Volume: calculated and measured

### Zr3Ga2 (P4/mbm)
| source | value | notes |
|---|---|---|
| DFT (LDA) | 18.82 Å³/atom | calculated |
| DFT (r2SCAN) | 19.99 Å³/atom | calculated |
| HSE03 | 19.93 Å³/atom | calculated |
| DFT-PBE | 20.06 Å³/atom | calculated |
| hybrid DFT (HSE06) | 19.89 Å³/atom | calculated |
| lab | 19.94 Å³/atom | diffraction |

### K3Bi (P63/mmc)
| source | value | notes |
|---|---|---|
| DFT (LDA) | 41.07 Å³/atom | calculated |
| PET-OMat-S (machine-learned potential) | 46.91 Å³/atom | calculated |
| lab | 45.17 Å³/atom | diffraction |

### CsGeB3O7 (Pna21)
| source | value | notes |
|---|---|---|
| DFT-PBE | 14.66 Å³/atom | calculated |
| DFT (r2SCAN) | 13.8 Å³/atom | calculated |
| DFT-PBEsol | 13.77 Å³/atom | calculated |
| revPBE+D3 | 14.14 Å³/atom | calculated |
| PBE0 | 14.22 Å³/atom | calculated |
| lab | 13.69 Å³/atom | 293 K, diffraction |

### C14H16CoN6O4S2 (P-1)
| source | value | notes |
|---|---|---|
| r²SCAN+rVV10 | 10.3 Å³/atom | calculated |
| lab | 10.72 Å³/atom | 100 K, diffraction |

### RbAuCl4 (C2/c)
| source | value | notes |
|---|---|---|
| hybrid DFT (HSE06) | 31.95 Å³/atom | calculated |
| PBE0 | 31.91 Å³/atom | calculated |
| DFT (r2SCAN) | 29.83 Å³/atom | calculated |
| DFT-PBEsol | 29.16 Å³/atom | calculated |
| DFT-PBE | 32.78 Å³/atom | calculated |
| lab | 29.33 Å³/atom | diffraction |

### hexagonal La2O2S
| source | value | notes |
|---|---|---|
| DFT-PBEsol | 19.19 Å³/atom | calculated |
| PBE0 | 19.69 Å³/atom | calculated |
| hybrid DFT (HSE06) | 19.68 Å³/atom | calculated |
| DFT (LDA) | 19.01 Å³/atom | calculated |
| DFT-PBE | 19.96 Å³/atom | calculated |
| lab | 19.70 Å³/atom | diffraction |

### IrSb3 (Im-3)
| source | value | notes |
|---|---|---|
| hybrid DFT (HSE06) | 24.92 Å³/atom | calculated |
| DFT (LDA) | 24.49 Å³/atom | calculated |
| DFT (r2SCAN) | 25.35 Å³/atom | calculated |
| DFT-PBEsol | 24.95 Å³/atom | calculated |
| DFT-PBE | 25.9 Å³/atom | calculated |
| lab | 24.73 Å³/atom | diffraction |
| lab | 24.76 Å³/atom | diffraction |

### C18H16O4S2 (P21/c)
| source | value | notes |
|---|---|---|
| r²SCAN+D3(BJ) | 9.869 Å³/atom | calculated |
| HSE06+D3 | 10.13 Å³/atom | calculated |
| PET-OMAD-S+D3(BJ) (machine-learned potential) | 9.623 Å³/atom | calculated |
| rVV10 | 9.828 Å³/atom | calculated |
| DFT (LDA) | 9.149 Å³/atom | calculated |
| lab | 10.39 Å³/atom | 293 K, diffraction |

### MoNi4 (I4/m)
| source | value | notes |
|---|---|---|
| hybrid DFT (HSE06) | 11.24 Å³/atom | calculated |
| DFT-PBE | 11.69 Å³/atom | calculated |
| DFT (LDA) | 10.93 Å³/atom | calculated |
| HISS | 11.08 Å³/atom | calculated |
| DFT-PBEsol | 11.22 Å³/atom | calculated |
| lab | 11.66 Å³/atom | diffraction |

### RbCd3V3O11 (P21/c)
| source | value | notes |
|---|---|---|
| DFT (r2SCAN) | 14.23 Å³/atom | calculated |
| lab | 14.22 Å³/atom | diffraction |

### rock-salt EuO
| source | value | notes |
|---|---|---|
| PBE0 | 16.82 Å³/atom | calculated |
| DFT (LDA) | 14.74 Å³/atom | calculated |
| DFT-PBE | 16.17 Å³/atom | calculated |
| DFT-PBEsol | 15.3 Å³/atom | calculated |
| DFT (r2SCAN) | 16.07 Å³/atom | calculated |
| lab | 17.01 Å³/atom | diffraction |

### TiZn16 (Cmcm)
| source | value | notes |
|---|---|---|
| DFT (r2SCAN) | 14.45 Å³/atom | calculated |
| lab | 15.28 Å³/atom | diffraction |